DFT results

Calculations on LiGaGe (lithium gallium germanide) (P6_3mc, no. 186) with AM05 (remark: doubtful) yield a DOS near EF (about ±0.2 eV) of 0.074 states/eV per atom.
With PBE, we obtain for the Y-Fe-Cu compound YFeCu (Imma, no. 74) (under biaxial strain of -1% in the (001) plane) a DOS near EF (about ±0.2 eV) of 1.095 states/eV per atom, a spin polarization near the Fermi level of -51.44 %, a highest spin moment of any atom of 1.723 Bohr magnetons, an E_strain of 1.057 meV per atom and an average of the two in-plane principal stresses (tension taken as positive) of -1.247 GPa.
Calculations on Ag2CuBi (P3m1) (at 2.5 GPa) with PBEsol (remark: doubtful: the k-mesh, or the interpolation on it, may be too coarse) yield a DOS near EF (about ±0.2 eV) of 0.335 states/eV per atom and a ⟨vF⟩ of 8.979 10⁵ m/s.
With PBE, we obtain for WGe (tungsten germanide) (P-6m2, no. 187) a DOS near EF (about ±0.2 eV) of 0.308 states/eV per atom and a ⟨vF⟩ of 4.761 10⁵ m/s.
Calculations on rock-salt ZrN (Fm-3m) with r2SCAN yield a DOS near EF (about ±0.2 eV) of 0.327 states/eV per atom, a ⟨vF⟩ of 10.39 10⁵ m/s, a G_VRH of 157.0 GPa, a VRH Young's modulus of 393.3 GPa, an elastic tensor component C11 of 562.6 GPa and an elastic tensor component C12 of 116.3 GPa. Measurements on it find a shear modulus of 153 GPa (rock salt, average shear modulus), a Young's modulus of 510 GPa (fcc), a C11 of 471 GPa (295 K, neutron scattering) and a C12 of 88 GPa (rock salt).
Calculations on the Co-Pt-Ni compound Co2PtNi (Pmmm, no. 47) (lattice parameters set to Co2PtPd values) with PBE yield a DOS near EF (about ±0.2 eV) of 1.206 states/eV per atom, a ⟨vF⟩ of 2.680 10⁵ m/s, a spin polarization near the Fermi level of -72.97 % and a highest spin moment of any atom of 1.905 Bohr magnetons.
Calculations on ScTaNb2Mn2 (Imm2) (at 15 GPa) with PBE yield a DOS near EF (about ±0.2 eV) of 0.689 states/eV per atom.
Calculations on the Ta-Ru compound TaRu3 (Pm-3m, no. 221) with PBEsol yield a DOS near EF (about ±0.2 eV) of 1.152 states/eV per atom and a ⟨vF⟩ of 4.675 10⁵ m/s.
Calculations on the Ti-Ta-Ru-Co compound TiTaRuCo (F-43m, no. 216) (at a pressure of 2 GPa) with optB86b-vdW yield a DOS near EF (about ±0.2 eV) of 0.751 states/eV per atom, a ⟨vF⟩ of 3.332 10⁵ m/s, a spin polarization near the Fermi level of 13.80 % and a highest spin moment of any atom of 1.109 Bohr magnetons.
Calculations on CuZnAs (copper zinc arsenide) (F-43m, no. 216) (under biaxial strain of -2% in the (001) plane) with PBE yield a DOS near EF (about ±0.2 eV) of 0.121 states/eV per atom, an E_strain of 2.971 meV per atom and an average of the two in-plane principal stresses (tension taken as positive) of -1.418 GPa.
With LDA, we obtain for Ti2CN (R-3m, no. 166) (under biaxial strain of +0.75% in the (0001) plane) a DOS near EF (about ±0.2 eV) of 0.317 states/eV per atom, a ⟨vF⟩ of 6.129 10⁵ m/s, an E_strain of 2.028 meV per atom and an average of the two in-plane principal stresses (tension taken as positive) of 4.768 GPa.
With PBEsol, we obtain for the Fe-Co-Ni compound Fe2Co3Ni3 (P4mm, no. 99) (-2.25% axial strain in the [110] direction) a DOS near EF (about ±0.2 eV) of 0.828 states/eV per atom, a spin polarization near the Fermi level of -54.67 %, a highest spin moment of any atom of 2.648 Bohr magnetons, an E_strain of 5.320 meV per atom and an applied uniaxial stress (σ > 0 for tension) of -6.971 GPa.